{"formula": "post-perovskite magnesium metagermanate", "case": "niobium atom occupying a germanium lattice site, 1 out of 6", "experiment": "undoped MgGeO3 (Pbca): optical gap 5.68 eV (polycrystal, 295 K, diffuse reflectance)", "xc": "evGW0@r2SCAN", "theoretical widest gap near the Fermi level [eV]": 2.587, "theoretical gap between filled and empty levels [eV]": 2.171}
{"formula": "InGa6P7", "sg": "R3", "case": "Al substituting for Ga (site 1 of 2), 8.33% Al", "xc": "hybrid DFT (HSE06)", "remark": "doubtful: the k-points may have missed a band edge, or a crossing of bands", "theoretical widest gap near the Fermi level [eV]": 2.299, "theoretical gap between filled and empty levels [eV]": 2.299}
{"formula": "ordered K₀.₅Li₀.₅CuBr₂", "sg": "I222, #23", "case": "sodium atom occupying a lithium lattice site, 1 out of 4", "xc": "hybrid DFT (HSE06)", "theoretical widest gap near the Fermi level [eV]": 3.376, "theoretical gap between filled and empty levels [eV]": 3.376}
{"formula": "As1 In1 Te1 Zn1", "sg": "R3m, #160", "case": "bromine atom occupying a tellurium lattice site, 1 out of 7", "xc": "AM05", "theoretical widest gap near the Fermi level [eV]": 0.220, "theoretical gap between filled and empty levels [eV]": 0.000}
{"formula": "K1 Li1 Te2 Zn1", "sg": "I-4m2, #119", "case": "neutral antisite tellurium on the zinc sublattice, 25 atoms per supercell", "xc": "DFT (LDA)", "theoretical widest gap near the Fermi level [eV]": 0.736, "theoretical gap between filled and empty levels [eV]": 0.736}
{"formula": "SiC", "sg": "P3m1", "case": "Ru substituting for Si (site 5 of 5), 1 in 20", "experiment": "undoped SiC (6H, P63mc): band gap 3.0 eV (298 K)", "xc": "hybrid DFT (HSE06)", "theoretical widest gap near the Fermi level [eV]": 1.542, "theoretical gap between filled and empty levels [eV]": 1.542}
{"formula": "2H-CrS2", "sg": "P63/mmc", "case": "Al substituting for Cr, 1 in 8", "xc": "hybrid DFT (HSE06)", "remark": "doubtful", "theoretical widest gap near the Fermi level [eV]": 0.335, "theoretical gap between filled and empty levels [eV]": 0.335, "net spin moment of the cell [μB]": 3, "largest spin moment on one atom [μB]": 2.556}
{"formula": "Cl4 Cr1 Li2", "sg": "C2/c, #15", "case": "neutral chromium self-interstitial, 28 atoms per supercell", "xc": "hybrid DFT (HSE06)", "remark": "not the ground state", "theoretical widest gap near the Fermi level [eV]": 1.011, "net spin moment of the cell [μB]": 22, "largest spin moment on one atom [μB]": 3.955}
{"formula": "F6 Ge2 Pb1", "sg": "C2/m, #12", "case": "neutral lead self-interstitial, 36 atoms per supercell", "xc": "DSH", "remark": "doubtful", "theoretical widest gap near the Fermi level [eV]": 2.362}
{"formula": "LaSAt", "sg": "R-3m", "case": "As substituting for S, 1 in 8", "xc": "rVV10", "theoretical widest gap near the Fermi level [eV]": 1.544, "theoretical gap between filled and empty levels [eV]": 0.269}
{"formula": "Co1 La2 O6 Pt1", "sg": "P2₁/c, #14", "case": "indium atom occupying a cobalt lattice site, 1 out of 4", "xc": "DFT (PBEsol)", "remark": "doubtful", "theoretical widest gap near the Fermi level [eV]": 0.255}
{"formula": "ordered Sn₀.₁₂₅Si₀.₈₇₅C", "sg": "Pmm2, #25", "case": "germanium atom occupying a silicon lattice site (site 5 of 5), dopant: Ge, 7.14%", "xc": "hybrid DFT (HSE06)", "theoretical widest gap near the Fermi level [eV]": 1.865, "theoretical gap between filled and empty levels [eV]": 1.865}